Calculated properties

Calculations on MnP-type PtSi ((100) biaxial strain, ε = +3%) with DFT (r2SCAN) yield a volume of 15.6 Å³ per atom. Experiment gives unstrained PtSi (Pnma) a volume of 14.79 Å³/atom (diffraction). Calculations on Mn in R-3m, rhombohedral with hybrid DFT (HSE06) yield a volume of 10.2 Å³ per atom. Experiment gives Mn (I-43m) a volume of 12.21 Å³/atom (298 K, diffraction). Calculations on Hf3TaN in Pm-3m, cubic with DFT (r2SCAN) yield a volume of 17.5 Å³ per atom. Calculations on SnGe2 in P-3m1, trigonal ((0001) biaxial strain, ε = +0.5%) with PET-OMat-S (machine-learned potential) yield a volume of 28.3 Å³ per atom. With r2SCAN+rVV10+SOC, we obtain for CsK3Zn2Se4 in Cm a volume of 30.5 Å³ per atom. Calculations on PdNiGe in P4/nmm, tetragonal ((110) biaxial strain, ε = +0.75%) with HSE12s yield a volume of 13.4 Å³ per atom. Calculations on Be3ZnSe4 in P-43m, cubic ((110) biaxial strain, ε = +1%) with r2SCAN+D4 yield a volume of 18.6 Å³ per atom. With MACE-MPA-0 (machine-learned potential), we obtain for WVN in P3m1, trigonal a volume of 11.4 Å³ per atom.